DFT results

| Compound | Symmetry | System | Method | Remark | Calculated band gap [eV] | observed |
|---|---|---|---|---|---|---|
| hexagonal ordered Sn0.5Si0.5O2 | P6_3 | - | HSE06@PBE | - | 4.74 | - |
| orthorhombic Ca2YInSe5 | Cmc2_1 | - | HSE06@PBE | - | 2.25 | - |
| tetragonal SrSc2TiO6 | P4/mmm | - | HSE06 | - | 0.89 | - |
| monoclinic ordered SnS1.5Se0.5 | Pm | +3% (100) biaxial strain | HSE06 | - | 1.45 | - |
| GaAl2As3 | I-4m2 | +2% uniaxial strain along [001] | GW (G0W0@PBE) | - | 1.89 | - |
| tetragonal NaLaZr2O6 | P4/mmm | 2 GPa | PBE | - | 3.20 | - |
| orthorhombic Sb4Ga2PNAs4 | C222 | - | PBE | - | 0.00 | - |
| orthorhombic ordered Ge0.5Sn0.5O2 | Cmmm | cell parameters taken from HfSnO4 | AM05 | - | 0.00 | - |
| orthorhombic ordered In0.5Al0.5N | Pmn2_1 | - | HSE06 | - | 2.15 | In0.5Al0.5N (alloy, wurtzite, P63mc): optical gap = 2.56 eV (film, sputtered on sapphire, degenerate n-type 10^20-10^21 cm-3, Burstein-Moss shifted) |
| cubic CsRbZrCl6 | F-43m | - | HSE06@PBE | - | 5.36 | - |
| trigonal Cd2Ga2O5 | P-3m1 | - | PBE0@PBE | - | 2.70 | - |
| rock-salt RbBr | Fm-3m | - | GW (G0W0@PBE) | - | 6.68 | band gap = 7.4 eV (rocksalt) |
| trigonal ordered AlAs0.5Sb0.5 | P3m1 | - | PBEsol0 | - | 1.50 | - |
| Pb4SOSeTe | Pm | - | optB86b-vdW | - | 0.95 | - |
| α-CsCl | - | under biaxial strain of +1.5% in the (110) plane, other dimensions fixed | GW (G0W0@PBE) | - | 7.36 | unstrained CsCl (CsCl type, Pm-3m): band gap = 8.3 eV (mostly low-temperature values) |
| cubic K2SeBr6 | Fm-3m | - | PBEsol | - | 1.54 | - |
| cubic K2AuPCl6 | Fm-3m | - | PW91 | - | 0.00 | - |
| Ge2VSbS5 | P3m1 | - | HSEsol | doubtful: the k-points may have missed a band edge, or a crossing of bands | 0.90 | - |
| trigonal Ga2Al2Se3S | P3m1 | 3 GPa | HSE06@PBE | - | 1.41 | - |
| trigonal Nb4BPS2 | P-3m1 | - | LDA | - | 0.00 | - |
| In3PAs2 | I-4m2 | - | HSE06 | - | 0.74 | In3PAs2 (alloy, F-43m): band gap = 0.7 eV (0 K, transmission edge and photoluminescence) |
| hexagonal WSbBr | P-6m2 | - | PBE | - | 0.00 | - |
| trigonal ZrTi2N3 | P-3m1 | P-3m1 atomic arrangement with 33% mixed pairs | PBEsol | - | 0.00 | - |
| PbSi7C8 | P3m1 | -3% uniaxial strain along [0001], other dimensions held | PBE+D3(BJ) | doubtful: the gap is so narrow that the bands may be crossed or inverted | 0.04 | - |